DFT results

When rhombohedral Co4Pt3Sb (R-3m, No. 166) is calculated with r2SCAN meta-GGA, the ΔEf is 0.03 eV/atom.
We ran r2SCAN meta-GGA on hexagonal AlB2FeRu4 (P-6m2, No. 187) and found that its ΔEf is -0.21 eV/atom.
We ran r2SCAN meta-GGA on the (171) facet of orthorhombic Ir5Mn8Ti (Cmmm, No. 65) and found that its γ_surf is 2.06 J/m².
We ran r2SCAN meta-GGA on the (061) facet of orthorhombic BCo9 (Cmcm, No. 63) and found that its γ_surf is 2.70 J/m².
When rhombohedral O6SeTe (R-3, No. 148) is calculated with AFQMC on cohesion (with the RPA's size correction), the cohesive energy from auxiliary-field quantum Monte Carlo is 3.22 eV/atom and the proportion of the cohesion energy arising from correlation effects is 81 %.
We ran r2SCAN+U on ramsdellite manganese dioxide and found that its ΔEf is -1.83 eV/atom. Measurements on MnO2 (Pnma) find a formation enthalpy of -520.1 kJ/mol (orthorhombic, 298 K).
We ran r2SCAN meta-GGA on cubic Co2S4Zn (Fd-3m, No. 227) and found that its total magnetic moment per atom is 0.00 μB/atom.
We ran r2SCAN+DMFT at 600 K with a fixed double counting, paramagnetic on tetragonal Fe2N2Ti3 (I4/mmm, No. 139) (double counting: fixed, bands: r2scan, kelvin: 600) and found that its DMFT-calculated electronic gap of the paramagnet is 0.0 eV, its DMFT mass enhancement is 1.26, its Sommerfeld coefficient γ per formula unit from DMFT is 8.3 mJ/(mol K²), its max. long-lived local moment mz (DMFT, PM phase) is 0.15 Bohr magnetons and its maximum instantaneous local moment along a single axis (DMFT) is 1.62 Bohr magnetons.
We ran r2SCAN+U on monoclinic iron(II,III) oxide (C2/m, No. 12) and found that its saturation magnetic polarisation Js is 0.00 T and its E(lowest non-FM order) − E(FM) is -175 meV per magnetic atom. In experiments on Fe3O4 (inverse spinel, Fd-3m), the saturation magnetisation is 0.603 T (saturation).
We ran r2SCAN meta-GGA on orthorhombic As2MnZn2 (Ima2, No. 46) and found that its ΔEf is -0.29 eV/atom.
When orthorhombic HoNiPb5 (Pmm2, No. 25) is calculated with r2SCAN meta-GGA, the cell volume per atom is 27.1 Å^3/atom.
We ran r2SCAN meta-GGA on tetragonal AgHfSn2 (P4/nmm, No. 129) and found that its total magnetic moment per atom is 0.00 μB/atom.
We ran r2SCAN meta-GGA on the (210) facet of cubic Al16Os7Sc6 (Fm-3m, No. 225) and found that its γ_surf is 2.00 J/m².
When orthorhombic O7STe2 (Pmn2_1, No. 31) is calculated with HSE06+D3, the ΔEf is -1.17 eV/atom.
We ran r2SCAN meta-GGA on tetragonal InMgO2 (P4_2/mmc, No. 131) and found that its cell volume per atom is 14.0 Å^3/atom.
When monoclinic Ge5Mn6SiTa3Ti3 (Pm, No. 6) is calculated with r2SCAN meta-GGA, the cell volume per atom is 15.0 Å^3/atom.
When Ni3VO5 (P-1) is calculated with r2SCAN+U, the ΔEf is -1.57 eV/atom.
When monoclinic Ag2RhSe5Si (P2_1, No. 4) is calculated with r2SCAN+rVV10, the calculated smallest direct band-gap energy Eg,dir is 0.23 eV.
We ran r2SCAN+rVV10 fit to orders on orthorhombic chromium sulfide bromide (Pmmn, No. 59) and found that its magnon bandwidth from energy mapping is 81 meV, its Curie-Weiss temperature from energy mapping is 330 K and its mean-field magnetic transition temperature from exchange constants fitted to the energies of spin configurations is 330 K. As measured, it has a highest magnon energy of 45 meV (roughly, by inelastic neutron scattering, on single crystals).
When orthorhombic ErFe3N4 (Pnma, No. 62) is calculated with r2SCAN meta-GGA (remark: 4f levels left out), the calculated smallest direct band-gap energy Eg,dir is 0.81 eV.
When Sr2BC5 (C2) is calculated with r2SCAN+rVV10, the bulk modulus B is 70 GPa.
We ran r2SCAN+rVV10 on Cs4SnTe4 (P-43m) and found that its elastic shear modulus is 5 GPa and its Young's modulus is 13 GPa.
When rhombohedral AlMoO3 (R-3, No. 148) is calculated with r2SCAN+U, the bulk modulus B is 225 GPa.
We ran r2SCAN meta-GGA on triclinic Ba3P4Y2 (P-1, No. 2) and found that its cell volume per atom is 32.6 Å^3/atom.
We ran DFT (PBEsol) on Ti2MnAl5 (P4/mmm) and found that its bulk modulus B is 122 GPa.
We ran r2SCAN meta-GGA on trigonal Mo2N6W (P3m1, No. 156) and found that its cell volume per atom is 9.5 Å^3/atom.
We ran HSE06 hybrid DFT on double perovskite barium lutetium tantalate (treated as non-magnetic) and found that its cell volume per atom is 14.7 Å^3/atom.
We ran r2SCAN meta-GGA on the (100) facet of orthorhombic Li4N4OTc2 (Pmma, No. 51) and found that its γ_surf is 0.85 J/m².
When monoclinic arsenic triselenide (C2/m, No. 12) is calculated with r2SCAN+D4, the D_calc is 5.18 g/cm³ and the formation energy ΔEcp relative to the most competing phases is 40 meV/atom. Experimentally, As2Se3 (amorphous, glass) has a density of 4.69 g/cm³.
When CaCu3SnTc3O12 (P21/m) is calculated with r2SCAN+U, the bulk modulus B is 221 GPa.
We ran the learned potential PET-OMATPES, at its own relaxed structure and not DFT's on orthorhombic BFeGeO5 (Pnma, No. 62) and found that its equilibrium volume predicted by a machine-learned interatomic potential is 9.59 Å^3/atom, its E_f (MLIP energies, MLIP-relaxed geometries) is -1.921 eV/atom and its energy relative to competing phases from a machine-learning potential at its own optimized geometries is 50 meV/atom.
We ran r2SCAN+rVV10 on orthorhombic IrTa (Pmma, No. 51) and found that its cell volume per atom is 15.7 Å^3/atom. In experiments on IrTa (Pmma), the volume is 15.47 Å³/atom (diffraction).